Simulation summary

r²SCAN+rVV10 gives PbAc2S4 (space group I-42d) a mean atomic volume of 25.9 Å³/atom.
r²SCAN+rVV10 predicts that Ag2PbInCl8 (space group P2/m, No. 10) has a mean atomic volume of 26.0 Å³/atom.
DFT (r2SCAN) predicts that LiBi3O4Br2 (space group Amm2, No. 38) has a mean atomic volume of 19.2 Å³/atom.
r²SCAN+rVV10 predicts that Cs3Li2YBr9 (space group P-3m1, No. 164) has a mean atomic volume of 32.1 Å³/atom.
DFT (r2SCAN) predicts that PtCu7Zn4 (space group P-1, No. 2) has a mean atomic volume of 12.5 Å³/atom.
DFT (r2SCAN) gives La2TaS6 (space group P2_1/c, No. 14) a mean atomic volume of 23.4 Å³/atom.
DFT (r2SCAN) predicts that Rh2Zn2Al7 (space group C2/m, No. 12) has a mean atomic volume of 14.8 Å³/atom.
r²SCAN+rVV10 predicts that RbKSb2S4 (space group C2, No. 5) has a mean atomic volume of 30.2 Å³/atom.
r²SCAN+U predicts that Cu3Mg3(AsO4)4 (space group P2_1/c, No. 14) has a mean atomic volume of 12.0 Å³/atom.
DFT (r2SCAN) gives Hf2Ni7 (space group C2/m) a mean atomic volume of 12.4 Å³/atom.
DFT (r2SCAN) gives Y10PtIn3 (space group P6_3/mmc, No. 194) a mean atomic volume of 29.3 Å³/atom.
r²SCAN+rVV10 predicts that Sm(IO3)3·2H2O (space group P-1, No. 2) has a mean atomic volume of 12.5 Å³/atom.
r²SCAN+U gives V4O3F9 (space group P1, No. 1) a mean atomic volume of 12.5 Å³/atom.
DFT (r2SCAN) predicts that La3Ni13B2 (space group P6/mmm, No. 191) has a mean atomic volume of 13.3 Å³/atom.
DFT (r2SCAN) gives Hf4AuGeC2 (space group P-6m2, No. 187) a mean atomic volume of 16.1 Å³/atom.
r²SCAN+rVV10 gives RbMgRuCl6 (space group P312, No. 149) a mean atomic volume of 27.7 Å³/atom.
As measured, TlSb (Pm-3m) has a volume of 28.76 Å³/atom (diffraction). r²SCAN+rVV10 predicts that TlSb (space group C2/m, No. 12) has a mean atomic volume of 31.5 Å³/atom.
r²SCAN+rVV10 gives Rb2NaLaBr6 (space group P21/c) a mean atomic volume of 35.4 Å³/atom.
Experimentally, K2MoO4 (C2/m) has a volume of 18.21 Å³/atom (diffraction). DFT (r2SCAN) predicts that K2MoO4 (space group C2/m, No. 12) has a mean atomic volume of 18.1 Å³/atom.
DFT (r2SCAN) predicts that SmCoSi2 (space group Cmcm) has a mean atomic volume of 16.7 Å³/atom.
r²SCAN+rVV10 predicts that Bi2AlS4I (space group C2/m, No. 12) has a mean atomic volume of 25.6 Å³/atom.
DFT (r2SCAN) gives Mg6Pt (space group Cmcm) a mean atomic volume of 20.4 Å³/atom.
DFT (r2SCAN) predicts that CaMnOS (space group Pnma, No. 62) has a mean atomic volume of 18.1 Å³/atom.
DFT (r2SCAN) predicts that La2YMg6 (space group P6/mmm, No. 191) has a mean atomic volume of 27.8 Å³/atom.
DFT (r2SCAN) gives La2SnF8 (space group C2/m, No. 12) a mean atomic volume of 14.3 Å³/atom.
DFT (r2SCAN) predicts that Hf4GaC2Bi (space group P-6m2) has a mean atomic volume of 17.1 Å³/atom.
r²SCAN+rVV10 gives NaPdPSe4 (space group I4/mcm, No. 140) a mean atomic volume of 26.0 Å³/atom.
DFT (r2SCAN) gives Sr2Mg3 (space group Fdd2) a mean atomic volume of 35.4 Å³/atom.
Experimentally, K3BaCu7S6 (C2/m) has a volume of 21.34 Å³/atom (100 K, diffraction). DFT (r2SCAN) predicts that K3BaCu7S6 (space group C2/m, No. 12) has a mean atomic volume of 21.3 Å³/atom.
DFT (r2SCAN) gives Sc2Ti2CSb2 (space group I4/mmm, No. 139) a mean atomic volume of 18.8 Å³/atom.
DFT (r2SCAN) gives Zr2NbGe2 (space group P4/mbm, No. 127) a mean atomic volume of 18.5 Å³/atom.
DFT (r2SCAN) predicts that Eu4CmS5 (space group I4/mmm, No. 139) has a mean atomic volume of 24.6 Å³/atom.